Simulation summary

tetragonal MnAu2 (No. 139) (under biaxial strain of +1.6% in the (001) plane) was studied in PET-OMat-S (machine-learned potential), where its average volume per atom equals 17.1 A^3/atom.
Experiment gives unstrained FeNbO4 (P2/c) a volume of 10.82 Å³/atom (diffraction). Within PBEsol, orthorhombic FeNbO4 (No. 65) (under biaxial strain of +1% in the (001) plane) (remark: not the ground state) is found to have an average volume per atom of 11.2 A^3/atom.
As measured, unstrained Ti4AlN3 (P63/mmc) has a volume of 11.33 Å³/atom (diffraction). 413 MAX phase Ti4AlN3 (under biaxial strain of +1% in the (0001) plane) was studied in PBEsol, where its average volume per atom equals 11.2 A^3/atom.
LaTiO2Se (P4/mmm) was studied in PW91+U, where its average volume per atom equals 16.9 A^3/atom.
In the lab, unstrained V3Se4 (C2/m) shows a volume of 18.24 Å³/atom (diffraction). monoclinic V3Se4 (No. 12) (under biaxial strain of +1% in the (001) plane) was studied in PBEsol, where its average volume per atom equals 17.4 A^3/atom.
monoclinic MgCd5S3Te3 (No. 6) (under biaxial strain of +2.4% in the (001) plane) was studied in PET-OMat-S (machine-learned potential), where its average volume per atom equals 31.2 A^3/atom.
monoclinic Hf3NbC2N2 (No. 8) (ε_[001] = -4.5%, uniaxial) was studied in PET-MAD-S 1.6 (machine-learned potential), where its average volume per atom equals 11.6 A^3/atom.
As measured, LuIr (Pm-3m) has a volume of 18.50 Å³/atom (diffraction). Within PBEsol, B2 LuIr is found to have an average volume per atom of 18.2 A^3/atom.